DFT results

## PdPtGeSi (space group No. 6), under 2.5 GPa
PBEsol results
volume: 15.1 Å³ per atom

## YIn7N8 (space group Cmmm)
PBEsol results
volume: 12.8 Å³ per atom

## ordered Ta$_{1.5}$Nb$_{0.5}$Se$_5$ (space group No. 6)
PBEsol results
volume: 27.5 Å³ per atom

## ordered Si$_{0.5}$Ge$_{0.5}$ (space group No. 25), biaxial ε$_∥$ = +0.8%, (001) plane
Tersoff (force field) results
volume: 21.5 Å³ per atom

## 2H-silver gallium oxide (space group No. 194)
PBEsol results
volume: 11.9 Å³ per atom
observed: AgGaO2 (Pna21): volume = 13.59 Å³/atom (293 K, diffraction)

## Ag$_5$CuSn$_6$ (space group No. 164), biaxial ε$_∥$ = -1.5%, (0001) plane
LDA results
volume: 20.5 Å³ per atom

## epsilon-Cu$_3$Sn (space group No. 59)
PBEsol results
volume: 13.9 Å³ per atom
observed: volume = 14.05 Å³/atom (diffraction)

## InGa$_3$SbAs$_3$ (space group No. 25)
GFN1-xTB (tight binding) results
volume: 25.3 Å³ per atom

## t-tellurium, biaxial ε$_∥$ = +1%, (0001) plane
PBE+D3(BJ) results
volume: 32.4 Å³ per atom
observed: unstrained Te (P3121): volume = 33.94 Å³/atom (diffraction)

## Ga4AsSb3 (space group Cm), at 1.5 GPa
PBEsol results
volume: 26.5 Å³ per atom

## MnCoPd$_3$Pt$_3$ (space group No. 115)
SevenNet-l3i5 (machine-learned potential) results
volume: 15.0 Å³ per atom

## NiPdGe (space group No. 129)
PBEsol results
volume: 13.3 Å³ per atom